[PBEsol] Li2H6SeSO10 [P1, triclinic]: average volume per atom = 9.9 Å³/atom
[LDA] MgZnSSe [P3m1]: directional harmonic mean hole mass ⟨1/mh*⟩⁻¹ = 0.431 mₑ
[PBEsol] GaAl3O6 [R32, rhombohedral]: average volume per atom = 8.9 Å³/atom
[PBEsol] NiCuAl [I4mm]: N(E) within ~0.2 eV of EF = 0.436 states/eV per atom, average Fermi velocity = 6.743 10⁵ m/s, free-carrier plasma energy averaged over all directions = 6.907 eV, intraband plasma energy for polarisation parallel to the basal plane = 6.886 eV, unscreened plasma frequency along c = 6.947 eV, bulk resistivity × MFP, directional mean = 7.366 10⁻¹⁶ Ω m²
[PBE] Nb3AlC2 [P63/mmc, hexagonal]: average volume per atom = 13.6 Å³/atom
[PBE+D3(BJ)] Ga3In2PAs4 [R3m, rhombohedral] (remark: doubtful: the cell isn't fully relaxed): formation energy from the elements = -0.24 eV atom⁻¹
[PBEsol] K4AgAuBi2 [C2/m, monoclinic], +0.5% (100) biaxial strain: directional harmonic mean hole mass ⟨1/mh*⟩⁻¹ = 1.146 mₑ, strain energy per atom = 0.110 meV/atom, half-trace of the in-plane stress tensor (compression negative) = 0.122 GPa
[PBE] Mg2CrCo5B2 [P4/mbm, tetragonal]: largest atomic spin magnetic moment = 1.030 μB
[AM05] Heusler MnRh2Ge [Fm-3m, cubic]: magnetization M = 1.16 μ_B/atom; vs measured: saturation moment per atom 1.07 μB (L21, spontaneous magnetisation at 4.2 or 5 K)
[PBE] Mg3InGaO6 [R3m, rhombohedral]: effective mass of electrons = 0.29 mₑ
[PBE] zinc-blende AlAs [F-43m], +1.5% biaxial strain in the (001) plane (remark: without LO-TO splitting): highest Γ-point phonon frequency = 340 cm-1; vs measured: unstrained AlAs (zinc blende, F-43m): highest zone-centre phonon 363 cm⁻¹ (Raman)
[PBE] ZrSSe, sheet: CBM depth below vacuum = 5.22 eV
[PBE] MnPdPt2Ni4 [Pmm2, orthorhombic]: N(E) within ~0.2 eV of EF = 1.331 states/eV per atom, spin polarization around the Fermi energy = -38.22 %, largest atomic spin magnetic moment = 3.474 μB
[PET-MAD-S 1.6 (machine-learned potential)] Cd5S3Se2 [R3m], +1.5% uniaxial strain along [0001], other dimensions held: strain energy per atom = 1.604 meV/atom, uniaxial stress (+ tensile, − compressive) = 1.276 GPa
[PBE+D3(BJ)] 3R-tungsten disulfide, external pressure of 1.5 GPa: average volume per atom = 16.9 Å³/atom; vs measured: WS2 (R3m) at ambient pressure: volume 17.74 Å³/atom (diffraction)
[PET-OMAD-S (machine-learned potential)] Cs2LiAlI6 [P4/mmm, tetragonal]: lowest ω_opt(Γ) (< 0 if imaginary) = -158.4 cm-1